Crystal	Symmetry	Method	Result	measured
AgYO2	R-3m	HSE06	electronic contribution to the dielectric constant 4.19; index of refraction 2.05; n_max − n_min 0.049; electronic zero-frequency reflectivity R(0) 0.118; electronic polarizability 8.11 Å³ per formula unit	-
Sr3CaSb2S	Immm	HSE06	electronic contribution to the dielectric constant 7.71; index of refraction 2.78; n_max − n_min 0.130; electronic zero-frequency reflectivity R(0) 0.221; electronic polarizability 39.9 Å³ per formula unit	-
CaHPO3·H2O	P21/c	HSE06	electronic contribution to the dielectric constant 2.50; index of refraction 1.58; n_max − n_min 0.036; electronic zero-frequency reflectivity R(0) 0.051; electronic polarizability 7.41 Å³ per formula unit	-
Ta2CrO5N	Pmn21	HSE06	electronic contribution to the dielectric constant 5.61; index of refraction 2.37; n_max − n_min 0.277; electronic zero-frequency reflectivity R(0) 0.165; electronic polarizability 14.6 Å³ per formula unit	-
Mg2SeS	R-3m	r2SCAN	electronic contribution to the dielectric constant 5.33; lattice contribution to the static dielectric constant 10.7; index of refraction 2.31; n_max − n_min 0.009; electronic zero-frequency reflectivity R(0) 0.157; electronic polarizability 10.7 Å³ per formula unit	-
cubic CdO2	Pa-3	r2SCAN	electronic contribution to the dielectric constant 3.90; lattice contribution to the static dielectric constant 5.31; index of refraction 1.97; n_max − n_min 0.000; electronic zero-frequency reflectivity R(0) 0.107; electronic polarizability 4.40 Å³ per formula unit	-
Sr6GeO8	Fm-3m	r2SCAN	electronic contribution to the dielectric constant 3.42; lattice contribution to the static dielectric constant 10.8; index of refraction 1.85; n_max − n_min 0.000; electronic zero-frequency reflectivity R(0) 0.089; electronic polarizability 26.8 Å³ per formula unit	-
AlLaBa2S5	Cmc21	r²SCAN and r²SCAN+rVV10	electronic contribution to the dielectric constant 4.88; lattice contribution to the static dielectric constant 6.72; index of refraction 2.21; n_max − n_min 0.089; electronic zero-frequency reflectivity R(0) 0.142; electronic polarizability 33.0 Å³ per formula unit	-
IrP3O9	P-1	r2SCAN	electronic contribution to the dielectric constant 2.78; lattice contribution to the static dielectric constant 1.75; index of refraction 1.67; n_max − n_min 0.132; electronic zero-frequency reflectivity R(0) 0.063; electronic polarizability 16.1 Å³ per formula unit	-
MnMg2CaS4	I4/mmm	HSE06	electronic contribution to the dielectric constant 5.32; index of refraction 2.31; n_max − n_min 0.022; electronic zero-frequency reflectivity R(0) 0.156; electronic polarizability 21.5 Å³ per formula unit	-
AuPO4	C2/c	HSE06	electronic contribution to the dielectric constant 3.49; index of refraction 1.87; n_max − n_min 0.248; electronic zero-frequency reflectivity R(0) 0.092; electronic polarizability 9.21 Å³ per formula unit	-
vanadyl hydroxide (VO(OH)2)	C2/c	HSE06	electronic contribution to the dielectric constant 3.71; index of refraction 1.93; n_max − n_min 0.263; electronic zero-frequency reflectivity R(0) 0.100; electronic polarizability 5.67 Å³ per formula unit	refractive index 1.9 (duttonite, at 589 nm, mineral optical data)
Ga5CuS8	P-42m	r2SCAN	electronic contribution to the dielectric constant 6.15; lattice contribution to the static dielectric constant 3.26; index of refraction 2.48; n_max − n_min 0.064; electronic zero-frequency reflectivity R(0) 0.181; electronic polarizability 43.5 Å³ per formula unit	-
Zr3SiO8	I-42m	HSE06	electronic contribution to the dielectric constant 4.35; index of refraction 2.09; n_max − n_min 0.058; electronic zero-frequency reflectivity R(0) 0.124; electronic polarizability 16.2 Å³ per formula unit	-
NiCa2TeO6	P21/c	r²SCAN+U and HSE06	electronic contribution to the dielectric constant 3.76; lattice contribution to the static dielectric constant 8.78; index of refraction 1.94; n_max − n_min 0.011; electronic zero-frequency reflectivity R(0) 0.102; electronic polarizability 13.3 Å³ per formula unit	-
potassium manganese fluoride (KMnF3)	Pnma	r²SCAN+U and HSE06	electronic contribution to the dielectric constant 2.16; lattice contribution to the static dielectric constant 6.72; index of refraction 1.47; n_max − n_min 0.002; electronic zero-frequency reflectivity R(0) 0.036; electronic polarizability 4.89 Å³ per formula unit	KMnF3 (Pm-3m): electronic permittivity 2.07 (infrared reflection), refractive index 1.447 (at 589 nm)
tin monoxide (SnO)	Cmce	HSE06	electronic contribution to the dielectric constant 6.90; index of refraction 2.63; n_max − n_min 0.284; electronic zero-frequency reflectivity R(0) 0.201; electronic polarizability 5.59 Å³ per formula unit	SnO (P4/nmm): refractive index 2.78 (at 589 nm)
TbH2Br	R-3m	HSE06	electronic contribution to the dielectric constant 4.93; index of refraction 2.22; n_max − n_min 0.294; electronic zero-frequency reflectivity R(0) 0.144; electronic polarizability 8.49 Å³ per formula unit	-
akimotoite (magnesium metasilicate)	R-3	r2SCAN	electronic contribution to the dielectric constant 3.00; lattice contribution to the static dielectric constant 6.25; index of refraction 1.73; n_max − n_min 0.029; electronic zero-frequency reflectivity R(0) 0.072; electronic polarizability 4.18 Å³ per formula unit	MgSiO3 (Pbca): electronic permittivity 2.69 (along b, 60 K, polarised infrared reflectance); MgSiO3 (enstatite): refractive index 1.66 (at 589 nm, single listed value); MgSiO3 (enstatite, Pbca): size of the birefringence 0.009 (single crystal, at 589 nm, natural gem mineral)
Cu2Mg2Sr3As4	P-3m1	r2SCAN	electronic contribution to the dielectric constant 9.79; lattice contribution to the static dielectric constant 6.20; index of refraction 3.13; n_max − n_min 0.406; electronic zero-frequency reflectivity R(0) 0.266; electronic polarizability 45.9 Å³ per formula unit	-
Zn3HgS4	Pmn21	HSE06	electronic contribution to the dielectric constant 5.61; index of refraction 2.37; n_max − n_min 0.035; electronic zero-frequency reflectivity R(0) 0.165; electronic polarizability 24.3 Å³ per formula unit	-
Ca3Se2S	P-3m1	HSE06	electronic contribution to the dielectric constant 4.83; index of refraction 2.20; n_max − n_min 0.005; electronic zero-frequency reflectivity R(0) 0.140; electronic polarizability 19.9 Å³ per formula unit	-
ZrGaSbO6	P42nm	r2SCAN	electronic contribution to the dielectric constant 4.26; lattice contribution to the static dielectric constant 13.3; index of refraction 2.07; n_max − n_min 0.118; electronic zero-frequency reflectivity R(0) 0.121; electronic polarizability 12.9 Å³ per formula unit	-
Ni(H2PO4)2·2H2O	P21/c	r²SCAN+U+rVV10 and HSE06	electronic contribution to the dielectric constant 2.50; lattice contribution to the static dielectric constant 2.55; index of refraction 1.58; n_max − n_min 0.063; electronic zero-frequency reflectivity R(0) 0.051; electronic polarizability 14.4 Å³ per formula unit	-